Simulation summary

Formula	Symmetry	Case	Functional	Remark	Result	experiment
HfTiCu	P4/nmm	-	DFT-r2SCAN	-	density of states within about 0.2 eV of the Fermi level 0.502 states/eV per atom; Drude plasma energy (mean over directions) 3.195 eV; Drude plasma energy (in the basal plane) 3.538 eV; resistivity times mean free path, ρλ (mean over directions) 19.13 10⁻¹⁶ Ω m²; resistivity times mean free path, ρλ (in the basal plane) 15.65 10⁻¹⁶ Ω m²; resistivity times mean free path, ρλ (along c) 34.47 10⁻¹⁶ Ω m²	-
ordered PtCd₀.₅Zn₀.₅	Pmmm	-	DFT-PBEsol	without LO-TO splitting	highest zone-center phonon frequency 189 cm⁻¹	-
HfTi₂C₂N	P3m1	-	DFT-r2SCAN	-	lattice constant a 3.123 Å; lattice constant c 7.613 Å; density 8.062 g/cm³; mean distance to the nearest neighbour 2.186 Å	-
In₂Ti₂O₇	C2/m	-	DFT-r2SCAN	-	formation energy -2.63 eV per atom	-
VFe₄AlSi₂	R-3m	-	DFT-r2SCAN	-	formation energy -0.36 eV per atom	-
ZnAl₂Se₄	I-42m	-	DFT-PBEsol	-	volume 23.4 Å³ per atom	ZnAl2Se4 (I-4): volume 23.58 Å³/atom (diffraction)
Ru3Si	Fm-3m	-	PET-OMat-S (machine-learned potential)	without LO-TO splitting	highest zone-center phonon frequency 229 cm⁻¹	-
HfMnCu₃Zn	R3m	-	DFT (LDA)	not the ground state; doubtful: it includes the strain energy of another functional's geometry	energy of mixing from HfCu4Zn and HfMn4Zn in the F-43m structure 197.3 meV/atom	-
ZnAlAsO	Pca21	-	DFT-r2SCAN	-	density 4.632 g/cm³; mean distance to the nearest neighbour 2.024 Å; lattice constant a 6.187 Å; lattice constant b 7.118 Å; lattice constant c 5.968 Å; mean distance from the As site to its 4 nearest neighbours 2.412 Å	-
InGa₃Te₂Se₂	R3m	biaxial ε∥ = -1%, (0001) plane	rVV10	-	energy relative to the unstrained cell 1.445 meV/atom; mean in-plane stress, positive in tension -0.792 GPa	-
Sr2PtZnN	P4/mmm	-	AM05	-	volume 22.2 Å³ per atom	-
ordered Sc₀.₈In₀.₂N	Immm	-	PBE0	-	shear modulus (Hill average) 150.2 GPa; Young's modulus (Hill average) 364.7 GPa; Poisson's ratio (Hill average) 0.214; longitudinal speed of sound in a polycrystal 8.869 km/s; transverse speed of sound in a polycrystal 5.353 km/s; elastic Debye temperature 779.5 K	-